## Ge2LaRhZn in I-4m2, #119, (100) slab, 8.3 Å film
BEEF-vdW results
remark: doubtful: it includes the strain energy of another functional's geometry
surface energy: 1.16 J/m2

## LiNaO2Zn in P3m1, #156, K(Na), 1 in 9
HSE06 results
calculated widest gap near the Fermi level: 3.408 eV
calculated gap between filled and empty levels: 3.408 eV

## ordered Rb0.5Na0.5MgBi in P4mm, #99, Li(Mg), 1 in 8
WC results
remark: doubtful: it includes the strain energy of another functional's geometry
substitution energy: 0.18 eV

## As2La3P in Immm, #71
PET-OMat-S (machine-learned potential) results
volume: 29.0 Å³/atom

## Al2S4Sr in Cccm, #66
r²SCAN results
energy of formation: -1.71 eV/atom

## Fe8Co4Si3Ge in P-43m
r²SCAN results
net moment: 1.36 μB/atom

## IrO3 in R-3c, #167, (11-20) slab, 9.6 Å film
MACE-MPA-0 (machine-learned potential) results
surface energy: 0.38 J/m2

## C2NbTa2W in P3m1, #156, (11-20) slab, 4.6 Å film
vdW-DF3-opt2 results
calculated band gap: 0.00 eV

## Cs2BaSn2Te4 in C2/m, neutral Te vacancy (7-fold site), 27-atom cell
r2SCAN+D3(BJ)-ATM results
calculated widest gap near the Fermi level: 0.890 eV
calculated gap between filled and empty levels: 0.890 eV

## Sc2PtSn in P4/mmm, (110) surface, 6.9 Å film
optPBE-vdW results
work function: 3.91 eV

## SnAt2 in P63mc, sheet, 1 layer
rVV10 results
ionization energy: 5.63 eV

## Sc2Ru3Ni in R-3m, Hf substituting for Sc, 1 in 8
GGA-PBEsol results
substitution energy: 0.04 eV

## Ni5Pt4 in I4/mmm, #139
MS-B86bl results
remark: doubtful: it includes the strain energy of another functional's geometry
energy of formation: -0.10 eV/atom

## Ni3Si in I4/mmm, neutral Si vacancy, 32-atom cell, Ni-rich
GGA-PBEsol results
defect formation energy: 1.50 eV

## chalcopyrite ZnSiAs2 in I-42d
DSH results
calculated widest gap near the Fermi level: 1.742 eV
calculated gap between filled and empty levels: 1.742 eV
experiment: band gap 1.74 eV

## Sc2RuNi in P4/mmm, Au substituting for Ni, 1 in 8
r²SCAN results
density of states within about 0.4 eV of the Fermi level: 0.418 states/eV per atom

## In4O12Sn3 in P1, #1, Hg(In) (site 3 of 4), 1 in 8
HSE06 results
calculated widest gap near the Fermi level: 1.491 eV
calculated gap between filled and empty levels: 1.491 eV
net spin moment of the cell: 1 μB
largest spin moment on one atom: 0.262 μB
experiment: In4O12Sn3 (alloy, R-3): optical gap 3.8 eV (film, UV absorption edge)

## MoN3Sr in P1, #1, Ta(Mo) (site 1 of 2), 1 in 6
TASK results
net spin moment of the cell: 1 μB
largest spin moment on one atom: 0.302 μB

## IrRh in R-3m, neutral C interstitial, 32-atom cell, Rh-rich
r2SCAN+D3(BJ)-ATM results
remark: doubtful
defect formation energy: 1.72 eV

## LN-type O3TiZn, Si(Zn), 1 in 8
BEEF-vdW results
net spin moment of the cell: 2 μB
largest spin moment on one atom: 0.306 μB

## MgZrZn2, (110) film, about 9 Å thick, with In for the outermost Mg
HISS results
calculated band gap: 0.00 eV

## Ag2BaSe2SiTe2 in C2, #5
HSE06 results
volume: 29.6 Å³/atom

## Hf2In3Ti4 in C2/m, #12, (100) slab, 6.9 Å film
vdW-DF-cx results
remark: doubtful: it includes the strain energy of another functional's geometry
surface energy: 1.99 J/m2

## Ga3RhSr in I4mm, #107
r2SCAN+D3(BJ)-ATM results
density of states within about 0.4 eV of the Fermi level: 0.461 states/eV per atom